[TM] In2AlGaP2Sb2 [Pm] (remark: doubtful: the gap is so narrow that the bands may be inverted): hole conductivity effective mass (directional harmonic mean) = 0.122 mₑ
[PBEsol] HfTa4Mo [P-1]: a-axis length = 3.239 Å, b = 5.402 Å, unit cell dimension c = 6.741 Å, ρ_calc = 15.56 g/cm3, average nearest-neighbor distance = 2.790 Å, Hf–neighbour distance averaged over the 8 closest atoms = 2.909 Å
[r²SCAN] K2SeI4 [I4/mmm] (remark: without LO-TO splitting): highest Γ-point phonon frequency = 142 cm^-1
[HSE06] Pd3FeZn2 [P4/mmm], on the lattice of Pd3FeCu2 (remark: doubtful: the run may have ended in a false, metastable or unconverged electronic or spin state; without LO-TO splitting): highest Γ-point phonon frequency = 236 cm^-1
[r²SCAN] Zn3CoN [P4/mmm], -2% uniaxial strain along [001]: lowest optical phonon frequency at Γ (imaginary shown as negative) = -132.9 cm^-1
[r²SCAN] rhombohedral Ca3SiO5 [R3m], +0.5% axial strain in the [0001] direction: atomic volume = 14 A^3/atom; vs measured: unstrained Ca3SiO5 (R3m): volume 13.10 Å³/atom (diffraction)
[GAM] TiPt2In [Fm-3m]: DOS near EF (about ±0.2 eV) = 0.892 states/eV per atom, average vF = 3.253 10⁵ m/s
[HSE06] RhCuGa2 [I-4m2], on the lattice of CoCuGa2: lowest optical phonon frequency at Γ (imaginary shown as negative) = 113.3 cm^-1
[PET-MAD-S 1.6 (machine-learned potential)] Ge4RuP4 [P1], +3% biaxial strain in the (001) plane (remark: without LO-TO splitting): highest Γ-point phonon frequency = 370 cm^-1
[r²SCAN] Rb2ZnGeSe4 [I-42m], biaxial ε∥ = -3%, (100) plane (remark: without LO-TO splitting): highest Γ-point phonon frequency = 289 cm^-1
[GFN1-xTB (tight binding)] B2PAs [P-4m2], biaxial ε∥ = +1.5%, (100) plane: atomic volume = 13 A^3/atom
[HSE06] BaTeF6 [C2/m] (remark: doubtful; without LO-TO splitting): highest Γ-point phonon frequency = 556 cm^-1
[HSE06] Hf2TiSiC4 [P3m1], P = 8 GPa: calculated smallest valence-to-conduction band gap at the same k-point = 1.773 eV
[LDA] MnP-type IrSi [Pnma]: atomic volume = 14 A^3/atom; vs measured: volume 13.99 Å³/atom (diffraction)
[r²SCAN] Hg2Cd2Se3Te [Pm], biaxial ε∥ = -0.75%, (100) plane: lowest optical phonon frequency at Γ (imaginary shown as negative) = 17.76 cm^-1
[PBEsol] PbS2 [I4/mcm]: atomic volume = 23 A^3/atom
[HSE06] ZnHgO2 [R-3m]: calculated smallest valence-to-conduction band gap at the same k-point = 2.475 eV
[SevenNet-l3i5 (machine-learned potential)] PtS [P4_2/m], biaxial ε∥ = +1.5%, (001) plane: strain energy per atom = 4.288 meV/atom, mean in-plane stress σ∥ (positive = tensile) = 2.547 GPa
[HSE06] LiZrIrNi [F-43m]: atomic volume = 15 A^3/atom
[r²SCAN] YCu3Al2 [Cmmm]: electrical resistivity at 300 K = 11 μΩ cm
[PBEsol] WRuAl2 [Cmcm]: DOS near EF (about ±0.2 eV) = 0.783 states/eV per atom
[PBEsol] CsBrCl2 [R-3m]: C13 = 3.39 GPa, C33 = 37.83 GPa, C44 = 4.59 GPa, νH = 0.281, polycrystalline longitudinal sound velocity = 2.419 km/s, transverse sound velocity vt of the polycrystalline aggregate = 1.335 km/s
[vdW-DF2] Cs2SnGeF2Br4 [Pm] (remark: doubtful: the cell and its end members may not have kept one structure): mixing energy relative to CsSnFBr2 and CsGeFBr2 in the P21/m structure = 1.157 meV/atom
[r2SCAN+rVV10] HfSnS4 [P3m1]: atomic volume = 23 A^3/atom